NbP (space group I41md, tetragonal) | r2SCAN+rVV10 | formation enthalpy -1.13 eV atom⁻¹
Mg5CdS6 (space group P31m, trigonal) | r2SCAN+rVV10 | stabilisation energy of the self-trapped hole relative to the delocalised hole 0.23 eV | self-trapped hole level depth 1.47 eV
SrPd5Sn3 (space group Pnma, orthorhombic) | DFT-r2SCAN | net spin moment 0.00 μ_B/atom
Ba4CaSnSi8B4O28 (001) surface (space group Fmm2, orthorhombic) | DFT-r2SCAN (remark: may be polar) | specific surface energy 1.16 J/m2
Sc4HfN5 (space group I4/m, tetragonal), non-spin-polarized | DFT-r2SCAN | crystal density 6.25 g/cm³ | crystal binding energy relative to isolated atoms 6.83 eV atom⁻¹ | D(EF) 0.139 per eV per atom
NiAl2O4 (space group Imma, orthorhombic) | r2SCAN+U+rVV10 | net spin moment 0.00 μ_B/atom
L-SbOF (space group Pnma) | HSE06+D3 | mean atomic volume 16.1 Å^3/atom [measured: volume 16.62 Å³/atom (diffraction)]
La2PdCu3 (space group Fmmm, orthorhombic) | DFT-r2SCAN | mean atomic volume 21.0 Å^3/atom
MgCdSeS (space group P3m1, trigonal) | HSEsol | net spin moment 0.00 μ_B/atom
AgGaCr4S8 (space group F-43m, cubic) | DFT-HSE06 | theoretical band gap 1.81 eV
Sr3In11 (space group Immm, orthorhombic) | r2SCAN+rVV10 | elongation of the equilibrium crystal shape 1.01 | Wulff shape flatness 1.01 | area fraction of the dominant facet family in the Wulff shape 36 % | Wulff-shape surface energy Σγ_hkl A_hkl/ΣA_hkl 0.67 J/m2 | formation energy of a 5 nm nanoparticle -0.279 eV atom⁻¹ | Wulff crystal sphericity 0.95
CaNi (space group Cmcm) | DFT-r2SCAN | G 23 GPa | modulus of elasticity 59 GPa
Y2Ir2Ga (space group Immm, orthorhombic) | DFT-PBEsol | net spin moment 0.00 μ_B/atom
AgMoO2(PO4) (space group P21/c, monoclinic), substitutional Si impurity at the P site | the study of a defect (r2SCAN, against HSE06's band edges, with one trapped carrier's self-interaction removed) | ΔHf of the defect at EF = E_VBM + Eg/2 in its most favorable growth limit 1.28 eV
Zr5N2 (110) surface (space group C2/c, monoclinic) | DFT-PBEsol | specific surface energy 2.13 J/m2
Ta4ZnB (211) surface (space group P4/mcc, tetragonal) | DFT-PBEsol | workfunction 4.53 eV
Ti4VAl2CN2 (10-11) surface (space group R3m, rhombohedral) | DFT-r2SCAN | specific surface energy 2.18 J/m2
perovskite SrSnO3 (space group Pnma, orthorhombic) | r2SCAN (on a learned potential's structures, which DFT didn't relax again where its forces were small, with any size correction from that potential's own relaxations) | interstitial Cu migration barrier along the lowest-energy path 0.957 eV
Tm2Hg (space group Pnma) | DFT-r2SCAN | crystal density 11.52 g/cm³ | decomposition energy (negative if stable) -83 meV/atom | D(EF) 0.23 per eV per atom
Ca16ZrGe15O48 (space group P-1, triclinic) | r2SCANh | mean atomic volume 10.4 Å^3/atom
ZrTi2Co3 (11-20) surface (space group P-3m1, trigonal), slab: large | DFT-r2SCAN | ΔE_CO* (r2SCAN) -2.887 eV
Ca2ScO3 (space group Immm, orthorhombic) | r2SCAN+rVV10 | net spin moment 0.00 μ_B/atom
Na2Pt3Ga5 (space group Ibam, orthorhombic), neutral Ga vacancy, Ga-rich conditions | DFT-r2SCAN | defect formation energy 1.63 eV
BiScO4 (space group P2/c) | r2SCANh | net spin moment 0.00 μ_B/atom
Ag5In3 (space group C2/c, monoclinic) | DFT-r2SCAN | formation enthalpy -0.04 eV atom⁻¹
MgIr4B4 (310) surface (space group P42/n, tetragonal) | DFT-r2SCAN | workfunction 5.10 eV
BaPbI4 (100) surface (space group C2/m, monoclinic) | r2SCAN+rVV10 | χ (semilocal DFT) 3.65 eV | semilocal IP 6.54 eV
L21 Co2TiAl | DFT-r2SCAN | formation enthalpy -0.61 eV atom⁻¹ [measured: formation enthalpy -220 kJ/mol (powder, 298 K, high-temperature direct synthesis calorimetry)]
CeCu2Si (131) surface (space group Cmcm, orthorhombic) | RPBE | E_ads(H) from RPBE -0.55 eV
LaCo2B2 (space group I4/mmm, tetragonal) | DFT-r2SCAN | G 87 GPa | modulus of elasticity 218 GPa
AlTaO4 (001) surface (space group C2/m, monoclinic) | DFT-r2SCAN | ionization potential 7.16 eV
kotoite-type Mg3(BO3)2 | r2SCAN+rVV10 | mean atomic volume 9.2 Å^3/atom [measured: volume 9.29 Å³/atom (diffraction)]